LiRbKSb [F-43m] by DFT-PBEsol -> calculated energy gap 0.17 eV
zinc-blende BN, ε_biax = +2.4% in the (110) plane by DFT-HSE06 -> calculated energy gap 5.68 eV; vs expt.: unstrained BN (zincblende, F-43m): band gap 6.4 eV (300 K)
half-Heusler NbIrGe, [111] axis strained uniaxially by +3% by r2SCAN50 -> calculated energy gap 3.52 eV
In2Se [P-3m1, trigonal], ε_biax = -1.5% in the (11-20) plane by HSEsol -> calculated energy gap 0.00 eV
Mo4GeC2Sb [P-6m2, hexagonal] by DFT-HSE06 -> calculated energy gap 0.00 eV
K3Co2BiO6 [C2/m, monoclinic] by DFT-HSE06 (remark: not the ground state) -> calculated energy gap 1.99 eV
TiRu2Ge [Fm-3m] by vdW-DF-C09 -> calculated energy gap 0.00 eV
CsVBr6 [C2/m, monoclinic], in the CsVCl6 lattice by DFT-HSE06 (remark: doubtful) -> calculated energy gap 1.17 eV
NiAl2 [Cmmm, orthorhombic] by DFT-r2SCAN -> calculated energy gap 0.00 eV
beta-PdCu, ε_biax = -1.5% in the (111) plane by DFT (LDA) -> calculated energy gap 0.00 eV; vs expt.: unstrained PdCu (Pm-3m): band gap 0 eV (metallic, no gap)
MoRu2 [I4/mmm, tetragonal] by DFT-HSE06 -> calculated energy gap 0.00 eV
MgZn2N2 [P-3m1, trigonal], +2% (0001) biaxial strain, out-of-plane dimension fixed by DFT-PBEsol -> calculated energy gap 0.21 eV
ScGaAlN3 [I4mm, tetragonal], at 8 GPa by DD-RSH-CAM -> calculated energy gap 2.12 eV
SrCu4Sb2 [R-3m, rhombohedral], in the SrCu4As2 lattice by DFT-HSE06 -> calculated energy gap 0.00 eV
Sc4In3N7 [R3m, rhombohedral], -4.5% strain along [0001], no Poisson relaxation by DD-r2SCANH -> calculated energy gap 2.01 eV
CoNi2 [I4/mmm, tetragonal] by DFT-HSE06 -> calculated energy gap 0.00 eV